| Formula | Space group | Functional | Average volume per atom [Å^3/atom] | lab value |
|---|---|---|---|---|
| orthorhombic Ba3Rh | Cmcm, orthorhombic | DFT-PBEsol | 40.1 | - |
| NaAgIn2Te4 | I-42m | DFT-PBEsol | 35.1 | - |
| orthorhombic Ru2PdNi3GeSi2 | Amm2, orthorhombic | OFR2 | 12.3 | - |
| trigonal K2SiH6 | - | PET-OMAD-S (machine-learned potential) | 11.9 | - |
| monoclinic Mg2ZnCd2O5 | Cm, monoclinic | DFT-r2SCAN | 13.5 | - |
| monoclinic Ga3Al2P4Sb | Cm, monoclinic | PET-OMat-S (machine-learned potential) | 22.5 | - |
| rhombohedral Ga4BiSb3S8 | R-3m, rhombohedral | DFT-PBEsol | 21.5 | - |
| IrAl6Si2 | P-62m | r2SCAN+SOC | 16.0 | - |
| L12 Fe3Pt | Pm-3m, cubic | DFT-PBEsol | 12.3 | volume = 12.97 Å³/atom (diffraction) |
| monoclinic RbSb2 | C2/m, monoclinic | DFT-PBEsol | 39.6 | - |
| monoclinic Pb4STe2Se | C2/m, monoclinic | DFT-HSE06 | 31.1 | - |
| tetragonal Zn2GeTe4 | I-42m, tetragonal | DFT-HSE06 | 31.3 | - |
| orthorhombic Hf3PAs | Cmcm, orthorhombic | DFT-HSE06 | 19.4 | - |
| monoclinic AuSnAs | C2, monoclinic | DFT-r2SCAN | 25.2 | - |
| trigonal WAlN2 | P3m1, trigonal | DFT-r2SCAN | 11.1 | - |
| tetragonal Nb2FeB2 | P4/mbm, tetragonal | DFT-PBEsol | 11.1 | - |